We ran GFN1-xTB (tight binding) on monoclinic AlGa5P3As3 (Pm) (+2.4% biaxial strain in the (010) plane) and found that its volume is 23.7 Å³/atom.
We ran PBE+D3(BJ) on monoclinic Li2H2OS (Pm) and found that its volume is 10.5 Å³/atom.
We ran GFN1-xTB (tight binding) on hexagonal ordered W0.5Mo0.5Se2 (P-6m2) and found that its volume is 19.4 Å³/atom.
We ran PBEsol on trigonal Sb2PCl (P3m1) (at 3 GPa) and found that its volume is 23.2 Å³/atom.
We ran PBE on tetragonal NbKO2S (P4mm) (+1.5% biaxial strain in the (001) plane) and found that its volume is 19.2 Å³/atom.
We ran MS2 on rock salt silver chloride and found that its volume is 21.2 Å³/atom. In the lab, it shows a volume of 21.33 Å³/atom (diffraction).
We ran PET-OMat-S (machine-learned potential) on tetragonal barium orthotitanate (Ba2TiO4) (I4/mmm) and found that its volume is 15.8 Å³/atom. Experiment gives Ba2TiO4 (P21/c) a volume of 17.61 Å³/atom (diffraction).
We ran PBEsol on hexagonal Cu3Mo (P-6m2) and found that its volume is 12.6 Å³/atom.